First-principles data

formula; symmetry; theory; theoretical electronic band gap [eV]; experiment
KBa5Ru2H12OF; P4/m; DFT-r2SCAN; 2.54; -
PdP2; Pa-3; DFT-HSE06; 0.37; PdP2 (C2/c): band gap 0.65 eV
SrMg2N2; P-3m1; DFT-HSE06; 2.91; -
ordered Sc0.5In0.5N; P-6m2; DFT-HSE06; 1.20; -
β-Li3TaO4; C2/c; DFT-HSE06; 6.24; smallest direct gap 4.85 eV (diffuse reflectance)
CaO2; Immm; DFT-HSE06; 4.13; -
TiO(SeO3); C2/c; DFT-HSE06; 3.77; -
Sr4O3; R-3m; r²SCAN+rVV10; 0.00; -
MgGa2O4; P213; GW (G0W0 from r²SCAN); 5.43; -
ordered Sr0.75Ca0.25B2O4; P2; DFT-HSE06; 6.91; -
RuC; F-43m; QSGW; 1.03; -
KSbS2; C2/c; DD-RSH-CAM with spin-orbit coupling; 2.64; band gap 1.67 eV (polycrystal, 300 K, database entry flagged as not calculated)
Ba3NTe; Pm-3m; r²SCAN+rVV10; 0.00; -
Fe8Os8Al28Si3; P2; DFT-r2SCAN; 0.00; -
LaIrO3; Pnma; DFT-HSE06; 2.30; -
delafossite CuInO2; R-3m; DFT-HSE06; 1.73; -